Simulation summary

We ran r²SCAN on Hf4MoGe3 in I4/mcm and found that its elastic constant C33 is 282.2 GPa, its elastic constant C44 is 46.33 GPa, its Poisson's ratio (Voigt–Reuss–Hill average) is 0.297, its polycrystalline longitudinal elastic wave velocity vl is 4.660 km/s, its polycrystalline transverse sound velocity is 2.506 km/s and its Debye temperature (elastic) is 318.5 K.
We ran DFT-LDA on COSe in R3m and found that its elastic constant C13 is 3.05 GPa, its elastic constant C33 is 59.74 GPa, its elastic constant C44 is 4.11 GPa and its Poisson's ratio (Voigt–Reuss–Hill average) is 0.273.
We ran HSE on Ba3Zn2Sn4 in C2/m (+2% biaxial strain in the (001) plane) and found that its calculated band gap is 0.00 eV.
We ran AM05 on vacancy-ordered double perovskite potassium hexachlorostannate in Fm-3m and found that its incompressibility is 10 GPa. Experimentally, K2SnCl6 (Fm-3m) has a bulk modulus of 14.3 GPa.
When Pd3Sn in P63/mmc is calculated with GGA-PBEsol, the V/N is 15.7 Å^3/atom. Experiment gives Pd3Sn (Pm-3m) a volume of 15.61 Å³/atom (diffraction).
We ran r²SCAN+D3(BJ) on Nb2CS2 in R-3m (+1.6% uniaxial strain along [11-20]) and found that its V/N is 15.9 Å^3/atom. In experiments on unstrained Nb2CS2 (R-3m), the volume is 15.76 Å³/atom (diffraction).
When CuHf in Pm-3m is calculated with GGA-PBEsol, the incompressibility is 142 GPa.
We ran GGA-PBEsol on zinc-blende SiGe in F-43m and found that its V/N is 21.5 Å^3/atom.
When beta-molybdenum monoboride (-1.6% strain applied along the [010] axis) is calculated with r²SCAN, the calculated band gap is 0.00 eV. In experiments on unstrained MoB (β, Cmcm), the band gap is 0 eV (metallic, no gap).
We ran SevenNet-0 (machine-learned potential) on Ag5Pt5Sn2 in Pmmm and found that its wavenumber of the lowest-lying optical phonon at the Brillouin zone centre (negative if imaginary) is 32.90 cm-1.
When CsCl-type CdLa is calculated with r²SCAN+SOC, the calculated band gap is 0.00 eV.
When Mg2HgZnS4 in Cm is calculated with HSE, the average distance from the Mg site to its 4 nearest neighbors is 2.446 Å.